First-principles data

CHGNet 0.3.0 (machine-learned potential) predicts that Cd3F2Br2Cl2 [Fmmm] (+0.5% axial strain in the [001] direction) has a mean atomic volume of 30.2 Å^3/atom.
Experimentally, unstrained Te (P3221) has a volume of 33.77 Å³/atom (diffraction). MACE-MPA-0+D3(BJ) (machine-learned potential) predicts that trigonal Te (+1.5% axial strain in the [11-20] direction) (remark: doubtful: it relaxed to a cell whose proportions differ from the given one's by over 8%) has a mean atomic volume of 30.9 Å^3/atom.
LDA predicts that the cesium rubidium tantalum oxide Cs2RbTaO8 [I-42m] has a mean atomic volume of 16.6 Å^3/atom.
PBE+D3(BJ) predicts that In8TeS3Se4 [P3m1] (-1% uniaxial strain along [1-100]) has a mean atomic volume of 28.8 Å^3/atom.
Tersoff (force field) gives ordered Si0.125Ge0.875 [Pmm2] a mean atomic volume of 22.3 Å^3/atom.
GGA-PBE predicts that Pb2HfSnO6 [P4/mmm] has a mean atomic volume of 14.1 Å^3/atom.
GGA-PBE predicts that D022 TiAl3 (-2.4% axial strain in the [110] direction) has a mean atomic volume of 15.6 Å^3/atom.
EAM (force field) gives ordered W0.8Mo0.2 [R-3m] a mean atomic volume of 15.9 Å^3/atom.
When ScF3 (Pm-3m) is measured, the volume is 16.15 Å³/atom (300 K, diffraction). CHGNet 0.3.0+D3(BJ) (machine-learned potential) gives cubic ScF3 a mean atomic volume of 16.6 Å^3/atom.
optB88-vdW predicts that PtCoOSe [R3m] has a mean atomic volume of 14.2 Å^3/atom.
Experimentally, unstrained Ti4AlN3 (P63/mmc) has a volume of 11.33 Å³/atom (diffraction). GGA-PBE predicts that the titanium aluminum nitride Ti4AlN3 [P63/mmc] (-2.4% axial strain in the [11-20] direction) has a mean atomic volume of 11.2 Å^3/atom.
PBE+D3(BJ) gives the indium aluminum phosphide InAl2P3 [P3m1] (2 GPa) a mean atomic volume of 21.4 Å^3/atom.
GGA-PBE gives C14 HfFe2 (+2.25% axial strain in the [0001] direction) a mean atomic volume of 14.3 Å^3/atom.
LDA gives Pb2ZnSeTe2 [P3m1] (6 GPa) a mean atomic volume of 24.9 Å^3/atom.
PET-MAD-S 1.6 (machine-learned potential) predicts that intermetallic La2Pd3IrPb4 [P4mm] has a mean atomic volume of 24.0 Å^3/atom.
GGA-PBEsol gives L21-TiNi2Al a mean atomic volume of 12.4 Å^3/atom.